Nd1 O9 Ta3 (P2_1/m)
functional: HSE06 hybrid DFT
remark: 4f levels left out
calculated band gap: 4.8 eV

Fe1 O3 Y1 (C2/m)
functional: HSE06 hybrid DFT
calculated band gap: 3.2 eV
experiment: Fe1 O3 Y1 (Pnma): band gap 2.58 eV (indirect, n-type)

Br6 Rb1 Sc1 V1 (P-31c)
functional: HSE06 hybrid DFT
calculated band gap: 3.2 eV

Mn1 P2 S6 (C2/c)
functional: HSE06 hybrid DFT
calculated band gap: 3.0 eV

Ga1 La1 O3 (P4/mbm)
functional: HSE06 hybrid DFT
calculated band gap: 4.7 eV
experiment: Ga1 La1 O3 (Pnma): band gap 4.4 eV

Li4Pa3S8 (C2)
functional: HSE06 hybrid DFT
calculated band gap: 2.0 eV

Ag1 S3 Sr1 Y1 (P2_1/m)
functional: HSE06 hybrid DFT
calculated band gap: 2.0 eV

Al8 Sc3 Ta1 (R3m)
functional: r2SCAN meta-GGA
calculated band gap: 0.0 eV

Ca1 La4 Sn15 (P4/mmm)
functional: r2SCAN meta-GGA
calculated band gap: 0.0 eV

La8Ag2Zn (C2/m)
functional: r2SCAN meta-GGA
calculated band gap: 0.0 eV

Ag6 Au1 Ga1 (P4/mmm)
functional: r2SCAN meta-GGA
calculated band gap: 0.0 eV

Fr2RbAlCl6 (Fm-3m)
functional: HSE06 hybrid DFT
calculated band gap: 6.1 eV

Cl6 Cr1 Na1 Zn1 (P-31c)
functional: r2SCAN+U
calculated band gap: 2.9 eV

Bi1 Br6 H1 Rb2 (Cm)
functional: HSE06 hybrid DFT
calculated band gap: 3.9 eV

Ba5 I4 Sn1 (I4/m)
functional: HSE06 hybrid DFT
calculated band gap: 0.0 eV

Bi1 Rb3 Se6 Y2 (C2/m)
functional: HSE06 hybrid DFT
calculated band gap: 3.2 eV